Simulation summary

Se (P3121), -2.4% biaxial strain in the (0001) plane / PBE+D3(BJ) / lattice constant a 3.964 Å / lattice constant c 5.204 Å / density 5.554 g/cm³ / mean distance to the nearest neighbour 2.457 Å / shortest distance from Se to its first shell of neighbours 2.457 Å / longest distance from Se to its first shell of neighbours 2.457 Å; vs lab value: unstrained Se (grey, P3121): density 4810 kg/m³; unstrained Se (trigonal (A8), P3121): a = 4.364, c = 4.959 Å
barium calcium titanium oxide (BaCaTi$_2$O$_6$) (Pmm2) / PBE / lattice constant a 3.881 Å / lattice constant b 7.778 Å / lattice constant c 4.296 Å / density 4.727 g/cm³ / mean distance to the nearest neighbour 2.021 Å
CdHgSTe (R3m), external pressure of 1 GPa / PBEsol / lattice constant a 4.337 Å / lattice constant c 21.33 Å / density 6.776 g/cm³ / mean distance to the nearest neighbour 2.582 Å / shortest distance from Hg to its first shell of neighbours 2.602 Å / longest distance from Hg to its first shell of neighbours 2.790 Å
paraelectric lithium metaniobate (R-3c) / LDA / lattice constant a 5.128 Å / lattice constant c 13.56 Å / density 4.769 g/cm³ / mean distance to the nearest neighbour 1.934 Å / shortest distance from Nb to another atom 1.969 Å; vs lab value: a = 5.138, c = 13.499 Å (diffraction); LiNbO3 (R3c): density 4.64 g/cm³ (298 K)
β-gallium mononitride / PBEsol / lattice constant a 4.496 Å / density 6.117 g/cm³ / mean distance to the nearest neighbour 1.947 Å; vs lab value: a = 4.5 Å (cubic), density 6.095 g/cm³ (zincblende)
WMo$_3$S$_2$Te$_6$ (Imm2) / rev-vdW-DF2 / lattice constant a 3.436 Å / lattice constant b 27.69 Å / lattice constant c 5.953 Å / density 7.631 g/cm³ / mean distance to the nearest neighbour 2.623 Å / shortest distance from S to its first shell of neighbours 2.427 Å
TaNb$_2$AsO$_{10}$ (Pm), external pressure of 2.5 GPa / PBE / lattice constant a 4.887 Å / lattice constant b 3.426 Å / lattice constant c 12.29 Å / density 4.859 g/cm³ / mean distance to the nearest neighbour 1.836 Å / shortest distance from O to its first shell of neighbours 1.712 Å
rock-salt germanium(II) selenide (Fm-3m), external pressure of 2 GPa / PBEsol / lattice constant a 5.502 Å / density 6.045 g/cm³ / mean distance to the nearest neighbour 2.751 Å / shortest distance from Ge to its first shell of neighbours 2.751 Å / longest distance from Ge to its first shell of neighbours 2.751 Å / change in volume -2.736 %; vs lab value: GeSe (high-temperature cubic B1, Fm-3m) at ambient pressure: a = 5.73 Å; GeSe (orthorhombic, Pnma) at ambient pressure: density 5.529 g/cm³
rhombohedral BaTiO3 (R3m) / PBEsol / lattice constant a 5.650 Å / lattice constant c 6.941 Å / density 6.054 g/cm³ / mean distance to the nearest neighbour 2.067 Å / shortest distance from Ba to its first shell of neighbours 2.769 Å / longest distance from Ba to its first shell of neighbours 2.894 Å; vs lab value: a = 5.657, c = 6.957 Å (diffraction); BaTiO3 (perovskite, P4mm): density 6 g/cm³ (approximate)
scandium indium nitride (Sc$_3$In$_2$N$_5$) (Immm) / LDA / lattice constant a 3.189 Å / lattice constant b 4.519 Å / lattice constant c 15.84 Å / density 6.321 g/cm³ / mean distance to the nearest neighbour 2.219 Å / shortest distance from N to its first shell of neighbours 2.173 Å
hafnium zirconium vanadium nitride (Hf$_2$Zr$_2$VN$_5$) (R-3m) / PBEsol / lattice constant a 3.157 Å / lattice constant c 38.16 Å / density 9.989 g/cm³ / mean distance to the nearest neighbour 2.203 Å
ScGe$_2$SbTe$_5$ (P3m1), uniaxially strained by -1% along [11-20] / rev-vdW-DF2 / lattice constant a 4.212 Å / lattice constant c 17.11 Å / density 6.038 g/cm³ / mean distance to the nearest neighbour 2.922 Å / shortest distance from Sc to its first shell of neighbours 2.882 Å / longest distance from Sc to its first shell of neighbours 3.023 Å
hafnium tungsten titanium oxide (HfW$_2$TiO$_8$) (Cmmm), uniaxially strained by -0.5% along [001] / r2SCAN / lattice constant a 6.700 Å / lattice constant b 6.913 Å / lattice constant c 5.872 Å / density 8.818 g/cm³ / mean distance to the nearest neighbour 1.991 Å / shortest distance from Hf to its first shell of neighbours 2.045 Å
CoNiGeSi (Pmmm), at 12 GPa / PBEsol / lattice constant a 2.770 Å / lattice constant b 3.960 Å / lattice constant c 3.964 Å / density 8.338 g/cm³ / mean distance to the nearest neighbour 2.416 Å / shortest distance from Ge to its first shell of neighbours 2.416 Å
scandium indium gallium oxide (Sc$_2$InGaO$_6$) (R3), uniaxially strained by -3% along [0001] / PBEsol / lattice constant a 5.304 Å / lattice constant c 13.73 Å / density 5.516 g/cm³ / mean distance to the nearest neighbour 2.011 Å / shortest distance from O to its first shell of neighbours 1.956 Å / longest distance from O to its first shell of neighbours 2.259 Å
Fe-Co-Ni compound Fe$_2$Co$_2$Ni (R3m), -3% (0001) biaxial strain / PBE / lattice constant a 2.434 Å / lattice constant c 31.54 Å / density 8.877 g/cm³ / mean distance to the nearest neighbour 2.434 Å / shortest distance from Fe to its first shell of neighbours 2.434 Å / longest distance from Fe to its first shell of neighbours 2.602 Å